Relaxed structures from a DFT study of interstitial Mg in SrBi2Ta2O9 (Cmc21)

They can include metastable forms and reference structures, such as a clean host or a free molecule. Learned potentials proposed many of the starting structures, and made any amorphous part.

A periodic cell (Bi36MgO162Sr18Ta36, charge +2), relaxed in r2SCAN with forces of up to 0.11 eV/Å left:
253
Lattice="12.5713 8.3291 0 12.5713 -8.3291 0 0 0 -16.6749" pbc="T T T"
Bi 17.597 -1.194 -16.352
Bi 5.015 1.515 -16.42
Bi 7.591 4.373 -16.405
Bi 7.555 -1.223 -16.307
Bi 20.137 1.552 -16.32
Bi 17.611 4.339 -16.316
O 10.466 -2.695 -15.547
O 14.667 -2.71 -15.492
O 2.076 0.06 -15.517
O 23.017 0.09 -15.531
O 14.713 2.839 -15.495
O 10.474 2.86 -15.534
O 10.882 -5.49 -15.396
O 14.256 -5.501 -15.4
O 14.265 0.047 -15.405
O 10.875 0.062 -15.389
O 10.87 5.616 -15.393
O 14.273 5.595 -15.402
O 18.809 -2.776 -15.196
O 6.319 2.808 -15.187
O 6.308 -2.699 -15.109
O 6.258 0.094 -15.131
O 18.866 0.094 -15.142
O 18.849 2.843 -15.1
O 8.61 -1.02 -14.165
O 16.52 -0.998 -14.157
O 3.945 1.729 -14.21
O 12.566 -7.173 -14.08
Ta 10.447 -1.418 -14.064
O 21.198 1.802 -14.11
O 12.581 3.928 -14.083
O 8.611 4.52 -14.117
O 16.528 4.579 -14.075
Ta 10.478 -6.93 -14.008
Sr 12.581 -4.15 -13.997
O 12.553 -1.595 -14.046
Ta 14.684 -1.364 -14.011
Ta 2.108 1.397 -14.024
Sr 12.591 1.403 -14.037
Ta 10.461 4.177 -14.021
Ta 14.67 4.184 -14.008
Sr 12.567 6.954 -13.981
Bi 17.562 -4.294 -13.883
Bi 7.423 1.304 -13.637
Bi 17.669 1.26 -13.623
Bi 7.585 -4.33 -13.545
Bi 5.023 -1.589 -13.525
Bi 20.074 -1.628 -13.415
O 10.442 -2.858 -12.756
O 10.448 2.703 -12.751
O 14.668 -2.824 -12.716
O 2.109 -0.066 -12.732
O 23.049 -0.069 -12.741
O 14.665 2.718 -12.714
O 10.869 -5.598 -12.618
O 14.305 -5.594 -12.627
O 10.778 -0.07 -12.602
O 14.304 -0.017 -12.612
O 10.851 5.488 -12.607
O 14.273 5.512 -12.62
O 18.589 -2.808 -12.471
O 6.165 2.781 -12.45
O 6.348 -2.819 -12.312
O 6.282 -0.026 -12.306
O 18.884 -0.003 -12.323
O 18.848 2.739 -12.346
O 21.174 -1.737 -11.398
O 8.612 -4.531 -11.345
O 12.561 -3.927 -11.307
O 3.959 -1.734 -11.349
Ta 10.595 1.299 -11.273
O 12.531 1.656 -11.31
O 12.564 7.16 -11.292
Sr 12.561 -6.963 -11.216
O 16.488 -4.494 -11.209
Ta 10.463 -4.18 -11.232
Ta 14.638 -4.18 -11.23
Sr 12.596 -1.432 -11.233
Ta 23.014 -1.401 -11.229
O 16.548 1.132 -11.211
Ta 14.701 1.396 -11.224
Sr 12.578 4.191 -11.215
Ta 14.673 6.929 -11.235
O 8.618 1.378 -11.131
Mg 18.287 -3.963 -10.951
Bi 17.484 -1.027 -10.76
Bi 5.06 1.388 -10.788
Bi 20.134 1.578 -10.773
Bi 17.652 4.31 -10.785
Bi 7.528 -1.269 -10.722
Bi 8.372 3.545 -10.709
O 10.459 -2.677 -9.979
O 14.64 -2.687 -9.954
O 2.09 0.075 -9.961
O 23.008 0.095 -9.969
O 10.467 2.937 -10.04
O 14.222 0.065 -9.866
O 14.612 2.86 -9.942
O 10.855 -5.488 -9.834
O 14.245 -5.507 -9.839
O 10.869 0.063 -9.827
O 6.377 2.873 -9.78
O 10.813 5.637 -9.803
O 14.293 5.601 -9.829
O 6.339 -2.703 -9.568
O 18.579 -2.618 -9.563
O 18.888 0.11 -9.553
O 18.865 2.88 -9.57
O 6.261 0.042 -9.538
O 8.63 4.28 -8.652
O 16.465 -0.886 -8.589
O 3.97 1.711 -8.578
O 12.553 -7.181 -8.514
O 12.561 -1.631 -8.515
Ta 14.645 -1.371 -8.455
O 8.624 -1.023 -8.531
Ta 2.118 1.401 -8.464
O 21.192 1.785 -8.545
O 12.529 3.929 -8.533
O 16.552 4.496 -8.527
Sr 12.568 -4.175 -8.426
Ta 10.479 -1.4 -8.431
Sr 12.593 1.391 -8.398
Ta 23.04 1.387 -8.446
Ta 10.562 4.184 -8.382
Ta 14.717 4.185 -8.45
Sr 12.577 6.971 -8.428
Bi 19.933 -1.616 -8.18
Bi 7.566 -4.369 -7.972
Bi 5.028 -1.587 -7.922
Bi 7.592 1.135 -7.886
Bi 17.586 1.236 -7.948
Bi 17.553 -4.407 -7.83
O 10.46 -2.884 -7.189
O 14.727 -2.837 -7.18
O 2.101 -0.078 -7.185
O 23.014 -0.098 -7.177
O 10.5 2.657 -7.201
O 14.655 2.701 -7.177
O 14.298 -5.604 -7.072
O 14.241 -0.047 -7.055
O 14.254 5.486 -7.071
O 10.87 -5.616 -7.044
O 10.882 -0.073 -7.05
O 10.812 5.491 -7.022
O 6.309 -2.906 -6.765
O 18.827 -2.912 -6.777
O 18.848 -0.156 -6.845
O 6.312 2.616 -6.769
O 18.867 2.665 -6.758
O 6.285 -0.149 -6.742
O 16.533 -4.543 -5.799
O 12.605 -3.922 -5.762
O 3.942 -1.791 -5.811
O 8.634 0.987 -5.804
O 16.528 1.008 -5.8
Sr 12.587 -6.966 -5.663
O 8.627 -4.558 -5.734
Ta 10.47 -4.197 -5.662
Ta 14.651 -4.174 -5.669
Ta 10.495 1.365 -5.655
Ta 14.676 1.371 -5.668
O 12.57 1.628 -5.714
Ta 14.654 6.93 -5.678
O 12.583 7.165 -5.741
O 21.176 -1.786 -5.623
Sr 12.577 -1.4 -5.627
Ta 22.989 -1.385 -5.644
Sr 12.597 4.163 -5.607
Bi 7.566 -1.275 -5.159
Bi 17.613 -1.227 -5.218
Bi 20.14 1.55 -5.184
Bi 17.613 4.312 -5.192
Bi 7.582 4.362 -5.192
Bi 5.051 1.506 -5.146
O 10.482 -2.689 -4.42
O 14.699 -2.708 -4.392
O 2.134 0.072 -4.403
O 23.042 0.106 -4.409
O 10.442 2.87 -4.427
O 14.706 2.85 -4.397
O 10.909 -5.488 -4.27
O 14.297 -5.503 -4.284
O 14.291 0.05 -4.279
O 10.871 0.059 -4.265
O 10.898 5.615 -4.268
O 14.295 5.6 -4.277
O 6.299 -2.702 -3.99
O 18.839 -2.7 -4.006
O 6.302 0.07 -3.988
O 18.876 0.081 -4.021
O 18.857 2.848 -3.988
O 6.312 2.865 -3.998
O 12.587 -7.188 -2.964
O 12.583 -1.631 -2.959
O 8.63 -1.031 -2.992
O 16.54 -1.008 -2.99
O 3.969 1.743 -2.988
O 21.213 1.782 -3.009
O 12.58 3.91 -2.969
O 16.538 4.541 -2.971
O 8.629 4.553 -3.005
Ta 10.491 -6.932 -2.893
Sr 12.597 -4.154 -2.861
Ta 10.485 -1.392 -2.884
Ta 14.696 -1.376 -2.886
Ta 2.113 1.391 -2.892
Sr 12.586 1.389 -2.858
Ta 10.482 4.18 -2.897
Ta 14.688 4.174 -2.89
Sr 12.582 6.943 -2.873
Bi 17.632 -4.33 -2.458
Bi 20.131 -1.555 -2.463
Bi 7.552 -4.352 -2.407
Bi 5.024 -1.586 -2.405
Bi 7.566 1.202 -2.415
Bi 17.616 1.213 -2.428
O 10.46 -2.879 -1.637
O 14.71 -2.851 -1.607
O 2.121 -0.082 -1.617
O 23.021 -0.085 -1.633
O 10.461 2.681 -1.641
O 14.699 2.698 -1.611
O 10.893 -5.618 -1.497
O 14.297 -5.606 -1.502
O 10.877 -0.069 -1.492
O 14.284 -0.055 -1.501
O 10.872 5.486 -1.498
O 14.273 5.496 -1.503
O 18.874 -2.875 -1.272
O 6.298 -2.879 -1.21
O 6.274 -0.09 -1.22
O 18.895 -0.093 -1.24
O 6.308 2.683 -1.246
O 18.852 2.678 -1.204
O 8.631 -4.563 -0.214
O 16.536 -4.561 -0.15
O 12.578 -3.92 -0.195
O 3.953 -1.773 -0.209
O 21.195 -1.803 -0.23
O 8.623 1.001 -0.211
O 16.534 0.988 -0.213
O 12.583 1.629 -0.181
O 12.56 7.172 -0.198
Sr 12.586 -6.961 -0.086
Ta 10.486 -4.208 -0.133
Ta 14.684 -4.183 -0.11
Sr 12.587 -1.4 -0.095
Ta 10.472 1.372 -0.119
Ta 14.685 1.374 -0.116
Sr 12.571 4.154 -0.095
Ta 10.476 6.928 -0.115
Ta 14.67 6.918 -0.116

A periodic cell (Bi16MgO72Sr8Ta16, charge +2), relaxed in r2SCAN with forces of up to 0.17 eV/Å left:
113
Lattice="0 0 -11.1166 0 11.1055 -5.5583 12.5713 -2.7764 0" pbc="T T T"
O 10.476 8.399 -15.482
O 1.758 8.415 -15.375
O 6.277 8.368 -15.045
O 8.591 4.534 -14.106
O 0.009 6.703 -14.051
Ta 10.426 4.187 -13.986
Ta 1.992 7.012 -14.047
Sr 12.547 6.979 -13.97
O 3.938 7.184 -13.844
Bi 7.479 6.769 -13.51
Bi 5.031 9.499 -13.47
O 10.442 2.705 -12.714
O 2.138 5.521 -12.722
O 10.469 8.27 -12.71
O 1.749 2.708 -12.59
O 10.859 5.508 -12.612
O 1.683 8.305 -12.602
Mg 4.141 5.745 -12.515
O 6.328 2.612 -12.401
O 6.131 5.494 -12.39
O 6.339 8.303 -12.243
O 3.93 4.051 -11.426
O 8.636 0.963 -11.294
O 0.022 4.423 -11.317
O 8.606 6.576 -11.315
O 0 9.967 -11.278
Sr 0 1.369 -11.186
Ta 10.47 1.375 -11.211
Ta 2.04 4.133 -11.18
Sr 12.564 4.172 -11.188
Ta 10.456 6.936 -11.218
O 3.965 9.394 -11.25
Ta 2.078 9.713 -11.207
Bi 7.457 4.416 -10.794
Bi 7.565 -1.257 -10.686
Bi 5.078 1.518 -10.725
Bi 5.04 7.335 -10.466
O 2.123 0.113 -9.97
O 10.491 2.836 -9.925
O 2.103 5.653 -9.941
O 10.46 8.394 -9.92
O 10.907 0.049 -9.833
O 1.734 2.84 -9.807
O 10.869 5.596 -9.837
O 1.718 8.388 -9.821
O 6.287 2.903 -9.598
O 6.278 0.09 -9.544
O 6.267 5.705 -9.508
O 6.4 8.49 -9.415
O 8.601 4.541 -8.554
O 8.634 -0.986 -8.536
O 0.024 1.16 -8.495
O 3.977 1.766 -8.529
Ta 10.443 4.192 -8.45
O 0.02 6.723 -8.483
O 3.954 7.383 -8.491
Ta 10.492 -1.361 -8.431
Ta 2.124 1.389 -8.412
Sr 12.57 1.408 -8.385
Sr 12.561 6.949 -8.42
Ta 2.068 6.96 -8.418
Bi 7.606 1.227 -8.003
Bi 5.028 3.979 -7.962
Bi 7.586 6.785 -7.94
Bi 5.028 9.619 -7.847
O 2.146 -0.099 -7.185
O 10.467 2.721 -7.155
O 2.139 5.463 -7.178
O 10.885 -0.039 -7.054
O 10.851 5.512 -7.058
O 10.486 8.261 -7.144
O 1.734 2.718 -7.03
O 1.711 8.274 -7.02
O 6.312 -0.074 -6.785
O 6.326 2.668 -6.83
O 6.278 5.48 -6.761
O 6.304 8.22 -6.714
O 8.639 0.996 -5.802
O 3.973 9.398 -5.767
Ta 10.489 1.389 -5.657
O 3.983 3.801 -5.744
Ta 2.137 4.16 -5.659
Sr 12.546 4.16 -5.666
O 0.01 4.403 -5.722
O 8.63 6.558 -5.733
Ta 2.117 9.75 -5.683
O 0.012 9.947 -5.71
Sr -0.001 1.394 -5.637
Ta 10.489 6.932 -5.646
Bi 5.136 1.389 -5.367
Bi 7.631 -1.196 -5.211
Bi 7.627 4.373 -5.248
Bi 5.096 7.043 -5.239
O 2.083 0.107 -4.409
O 10.464 2.846 -4.365
O 2.12 5.656 -4.396
O 10.862 0.043 -4.273
O 10.876 5.585 -4.27
O 1.738 2.854 -4.244
O 6.425 2.732 -4.133
O 6.299 5.593 -4.051
O 6.331 0.072 -4.024
O 3.994 1.68 -2.996
Ta 10.492 -1.375 -2.868
O 8.637 -1.018 -2.942
O 0.023 1.166 -2.94
Ta 2.09 1.405 -2.901
Sr 0 4.175 -2.867
Bi 5.108 3.587 -2.727
Bi 7.66 1.116 -2.406
O 2.116 -0.097 -1.646
O 10.891 -0.039 -1.492
O 6.327 -0.102 -1.173

A periodic cell (Bi16MgO72Sr8Ta16, charge +2), relaxed in r2SCAN with forces of up to 0.22 eV/Å left:
113
Lattice="0 0 -11.1166 0 11.1055 -5.5583 12.5713 -2.7764 0" pbc="T T T"
O 10.459 8.477 -15.661
O 1.691 8.345 -15.423
O 6.295 8.396 -15.062
O 8.608 4.512 -14.18
O 12.55 3.915 -14.085
Ta 10.438 4.111 -14.076
O 3.924 7.33 -14.07
Sr 0.041 9.722 -14.063
Ta 2.073 6.942 -13.998
Bi 7.438 6.844 -13.636
Bi 5.063 4.011 -13.5
Bi 5.024 9.598 -13.515
O 10.394 8.162 -12.883
O 10.416 2.594 -12.843
O 2.09 5.476 -12.721
O 1.727 2.727 -12.622
O 10.81 5.409 -12.614
O 1.687 8.279 -12.626
O 6.331 2.702 -12.331
O 6.303 5.523 -12.305
O 6.286 8.255 -12.327
Ta 10.584 6.921 -11.42
O 0.005 9.97 -11.399
O 8.618 0.954 -11.317
Ta 10.461 1.367 -11.261
O 12.55 1.604 -11.319
O 3.968 3.81 -11.317
O 3.966 9.349 -11.33
Sr 0.041 1.383 -11.202
Ta 2.121 4.143 -11.226
Sr 0.032 6.904 -11.216
Ta 2.124 9.695 -11.241
O 8.76 6.595 -10.897
Bi 5.075 1.586 -10.766
Bi 5.003 7.13 -10.795
Bi 7.539 -1.186 -10.744
Bi 7.575 4.437 -10.697
O 10.419 2.911 -10.058
O 10.509 8.365 -9.996
O 2.062 0.045 -9.931
O 2.098 5.604 -9.941
O 1.717 8.344 -9.861
O 10.876 0.092 -9.825
O 1.723 2.804 -9.849
O 11.029 5.671 -9.806
O 6.267 0.096 -9.549
O 6.338 2.875 -9.524
O 6.176 5.64 -9.525
O 6.219 8.443 -9.512
Mg 9.636 6.755 -8.903
O 8.616 -1.022 -8.604
O 8.781 4.812 -8.635
O 12.557 -1.637 -8.514
Ta 10.47 -1.36 -8.524
O 3.965 1.74 -8.536
O 12.563 3.863 -8.501
Ta 10.573 4.085 -8.473
O 3.977 7.296 -8.528
Ta 2.119 1.387 -8.446
Sr 0.048 4.118 -8.426
Ta 2.155 6.937 -8.448
Sr 0.151 9.741 -8.414
Bi 7.518 1.228 -7.979
Bi 4.962 3.935 -7.987
Bi 4.958 9.677 -7.985
Bi 7.151 6.875 -7.886
O 10.315 8.019 -7.426
O 10.385 2.601 -7.267
O 2.145 -0.085 -7.171
O 2.133 5.46 -7.17
O 10.84 -0.124 -7.053
O 1.711 2.709 -7.067
O 10.866 5.458 -7.071
O 1.726 8.261 -7.069
O 6.264 -0.074 -6.767
O 6.294 2.699 -6.781
O 6.087 5.482 -6.711
O 6.124 8.319 -6.716
O 12.559 1.602 -5.774
O 3.938 3.741 -5.755
O 12.551 7.189 -5.785
O 8.615 0.964 -5.726
Ta 10.459 1.33 -5.702
Sr 0.029 1.382 -5.658
Ta 2.102 4.142 -5.669
O 8.585 6.571 -5.731
Sr 0.018 6.917 -5.655
Ta 10.439 6.898 -5.686
O 3.943 9.374 -5.694
Ta 2.096 9.705 -5.667
Bi 7.529 -1.202 -5.169
Bi 5.026 1.587 -5.197
Bi 7.502 4.371 -5.188
Bi 4.894 7.168 -5.1
O 10.463 2.863 -4.491
O 2.07 0.034 -4.373
O 2.109 5.602 -4.381
O 10.886 0.029 -4.283
O 1.684 2.796 -4.289
O 10.855 5.612 -4.29
O 6.247 0.09 -3.972
O 6.302 2.877 -3.99
O 6.228 5.671 -3.967
O 8.634 -1.027 -3.026
O 3.962 1.76 -2.987
O 12.566 -1.638 -2.9
Ta 10.492 -1.367 -2.92
Ta 2.119 1.411 -2.889
Sr 0.016 4.157 -2.866
Bi 7.537 1.238 -2.428
O 2.149 -0.083 -1.614
O 10.838 -0.154 -1.46
O 6.248 -0.058 -1.224

A periodic cell (Bi36MgO162Sr18Ta36), relaxed in r2SCAN:
253
Lattice="12.5713 8.3291 0 12.5713 -8.3291 0 0 0 -16.6749" pbc="T T T"
Bi 20.085 1.536 -16.373
Bi 7.551 -1.202 -16.312
Bi 17.578 -1.213 -16.322
Bi 4.993 1.541 -16.303
Bi 7.491 4.311 -16.265
Bi 17.594 4.334 -16.31
O 10.431 -2.683 -15.519
O 14.716 -2.695 -15.523
O 2.111 0.092 -15.522
O 23.057 0.092 -15.514
O 10.458 2.867 -15.52
O 14.656 2.869 -15.521
O 10.87 -5.491 -15.385
O 14.248 -5.496 -15.38
O 10.872 0.064 -15.394
O 14.237 0.055 -15.388
O 10.905 5.603 -15.383
O 14.272 5.612 -15.389
O 6.302 -2.692 -15.13
O 18.815 -2.687 -15.056
O 6.275 0.085 -15.111
O 18.883 0.07 -15.114
O 6.258 2.86 -15.11
O 18.837 2.85 -15.142
O 12.576 -7.183 -14.057
O 12.562 -1.649 -14.094
O 8.624 -0.984 -14.105
O 16.506 -0.992 -14.098
O 3.946 1.771 -14.119
O 21.187 1.771 -14.082
O 12.574 3.924 -14.055
O 8.615 4.533 -14.099
O 16.526 4.538 -14.116
Ta 10.455 -6.924 -14.003
Ta 14.667 -6.924 -14
Sr 12.563 -4.16 -13.971
Ta 10.472 -1.373 -14.008
Ta 14.665 -1.372 -14.011
Sr 12.57 1.409 -13.988
Ta 10.463 4.185 -14.01
Ta 14.672 4.177 -14.01
Sr 12.572 6.955 -13.973
Bi 7.539 -4.364 -13.568
Bi 20.09 -1.542 -13.566
Bi 17.592 1.213 -13.574
Bi 17.587 -4.321 -13.507
Bi 5.034 -1.564 -13.544
Bi 7.538 1.221 -13.543
O 14.686 -2.854 -12.741
O 10.453 -2.849 -12.738
O 2.129 -0.078 -12.742
O 23.021 -0.083 -12.738
O 10.45 2.69 -12.745
O 14.693 2.695 -12.744
O 10.874 -5.606 -12.612
O 14.278 -5.605 -12.61
O 10.891 -0.055 -12.619
O 14.249 -0.056 -12.62
O 10.863 5.5 -12.612
O 14.289 5.501 -12.621
O 18.854 -0.09 -12.364
O 18.821 2.691 -12.379
O 6.306 -2.866 -12.348
O 18.844 -2.86 -12.325
O 6.276 -0.088 -12.348
O 6.306 2.701 -12.332
O 16.522 0.989 -11.356
O 8.622 -4.547 -11.342
O 16.524 -4.544 -11.318
O 12.573 -3.918 -11.307
O 3.967 -1.753 -11.342
O 21.192 -1.768 -11.285
O 8.625 0.975 -11.342
O 12.57 1.64 -11.295
O 12.588 7.182 -11.314
Sr 12.571 -6.949 -11.207
Ta 10.463 -4.178 -11.23
Ta 14.669 -4.171 -11.229
Ta 2.115 -1.397 -11.24
Sr 12.574 -1.403 -11.205
Ta 10.477 1.367 -11.249
Ta 14.68 1.372 -11.236
Sr 12.589 4.161 -11.224
Ta 10.463 6.929 -11.232
Bi 7.544 -1.191 -10.787
Bi 17.582 -1.189 -10.762
Bi 20.109 1.549 -10.791
Bi 17.573 4.33 -10.822
Bi 7.531 4.356 -10.783
Bi 5.015 1.575 -10.746
O 10.444 -2.699 -9.957
O 14.674 -2.701 -9.959
O 2.11 0.072 -9.955
O 23.078 0.08 -9.964
O 14.725 2.849 -9.97
O 10.449 2.852 -9.975
O 14.288 5.605 -9.856
O 10.889 -5.491 -9.839
O 14.28 -5.493 -9.842
O 10.868 0.06 -9.842
O 14.275 0.057 -9.847
O 10.897 5.607 -9.845
O 18.848 2.906 -9.658
O 6.275 -2.693 -9.576
O 18.811 -2.713 -9.561
O 6.262 0.074 -9.566
O 18.878 0.092 -9.584
O 6.307 2.861 -9.555
O 12.57 -1.622 -8.554
O 16.511 -1.031 -8.583
O 21.191 1.744 -8.646
O 3.96 1.76 -8.589
O 12.604 3.902 -8.569
O 16.529 4.563 -8.589
O 12.597 -7.15 -8.515
Ta 10.448 -6.917 -8.463
Ta 14.674 -6.919 -8.454
Ta 10.472 -1.37 -8.457
Ta 14.668 -1.373 -8.454
O 8.618 -1.016 -8.548
Ta 10.488 4.158 -8.493
Ta 14.688 4.177 -8.466
O 8.655 4.552 -8.538
Sr 12.621 6.978 -8.5
Sr 12.578 -4.151 -8.432
Sr 12.581 1.391 -8.443
Bi 7.448 -4.213 -8.15
Bi 17.607 -4.318 -8.006
Bi 20.087 -1.563 -8.026
Bi 5.011 -1.529 -8.014
Bi 7.535 1.23 -7.993
Bi 17.623 1.205 -7.911
O 10.518 -2.824 -7.169
O 14.674 -2.842 -7.17
O 2.142 -0.067 -7.179
O 23.097 -0.069 -7.199
O 10.507 2.713 -7.18
O 14.678 2.713 -7.173
O 10.831 -5.591 -7.062
O 14.306 -5.596 -7.056
O 14.248 -0.056 -7.067
O 10.877 -0.04 -7.066
O 10.995 5.479 -7.096
O 14.303 5.512 -7.068
O 18.8 2.81 -6.925
O 18.862 -2.915 -6.808
O 6.298 -2.787 -6.812
O 18.799 -0.23 -6.781
O 6.236 -0.046 -6.79
O 6.296 2.691 -6.78
O 21.307 -1.774 -5.932
O 16.492 0.974 -5.854
O 16.534 -4.51 -5.763
O 8.615 1.05 -5.808
Ta 10.647 6.869 -5.759
O 12.613 7.21 -5.788
Sr 12.576 -6.915 -5.672
O 8.617 -4.358 -5.749
Ta 10.485 -4.158 -5.676
Ta 14.688 -4.169 -5.668
O 12.581 -3.944 -5.748
O 3.98 -1.712 -5.739
Ta 2.13 -1.388 -5.674
Ta 10.458 1.375 -5.682
Ta 14.653 1.373 -5.677
O 12.587 1.613 -5.728
Sr 12.625 4.108 -5.674
Sr 12.566 -1.4 -5.646
Mg 19.937 2.57 -5.408
Bi 7.493 -1.221 -5.24
Bi 17.459 -1.237 -5.185
Bi 5.03 1.571 -5.219
Bi 7.485 4.319 -5.224
Bi 17.469 4.436 -5.125
Bi 20.675 0.125 -4.622
O 10.519 -2.694 -4.386
O 14.662 -2.693 -4.39
O 23.105 0.042 -4.42
O 2.097 0.084 -4.396
O 10.477 2.854 -4.403
O 14.713 2.86 -4.404
O 10.873 -5.495 -4.281
O 14.286 -5.497 -4.273
O 10.848 0.059 -4.283
O 14.301 0.055 -4.271
O 10.92 5.587 -4.308
O 14.249 5.615 -4.3
O 6.252 -2.599 -4.015
O 18.862 -2.626 -4.026
O 6.269 0.131 -4.016
O 18.524 0.191 -4.035
O 6.282 2.882 -4.009
O 18.746 3.033 -3.942
O 12.568 -7.191 -2.972
O 8.603 -1.031 -2.999
O 21.242 1.745 -2.953
O 12.59 3.915 -2.955
O 8.626 4.532 -2.99
O 16.482 4.634 -3.033
Ta 10.543 -6.897 -2.851
Ta 14.675 -6.923 -2.883
Sr 12.575 -4.123 -2.877
O 12.563 -1.597 -2.94
Ta 10.445 -1.374 -2.89
Ta 14.651 -1.38 -2.869
O 16.493 -1.054 -2.907
Sr 12.559 1.378 -2.865
O 3.95 1.753 -2.943
Ta 10.471 4.172 -2.903
Ta 14.64 4.176 -2.881
Sr 12.574 6.953 -2.848
Bi 17.52 -4.382 -2.357
Bi 7.475 -4.304 -2.436
Bi 5.001 -1.506 -2.399
Bi 7.524 1.22 -2.433
Bi 17.542 1.24 -2.411
Bi 20.122 -1.723 -2.291
O 10.458 -2.857 -1.615
O 14.654 -2.877 -1.617
O 2.098 -0.086 -1.625
O 23.033 -0.081 -1.613
O 10.462 2.703 -1.63
O 14.724 2.698 -1.622
O 10.908 -5.596 -1.483
O 14.22 -5.617 -1.502
O 10.848 -0.05 -1.498
O 14.266 -0.044 -1.483
O 10.852 5.508 -1.508
O 14.264 5.496 -1.491
O 6.257 -2.867 -1.243
O 6.288 -0.103 -1.221
O 18.845 -0.063 -1.213
O 6.267 2.637 -1.23
O 18.842 2.684 -1.216
O 18.666 -2.972 -1.064
O 8.62 -4.559 -0.188
O 16.467 -4.643 -0.244
O 12.569 -3.911 -0.153
O 3.947 -1.755 -0.21
O 8.612 1.015 -0.196
O 12.559 1.641 -0.194
O 12.576 7.178 -0.175
Ta 10.445 -4.166 -0.097
Ta 14.628 -4.18 -0.102
Sr 12.554 -1.389 -0.089
O 16.503 0.998 -0.106
Ta 10.462 1.382 -0.111
Ta 14.665 1.375 -0.099
Sr 12.561 4.159 -0.074
Ta 10.47 6.929 -0.094
Ta 14.666 6.933 -0.102
Sr 12.573 -6.958 -0.049
O 21.205 -1.781 -0.046
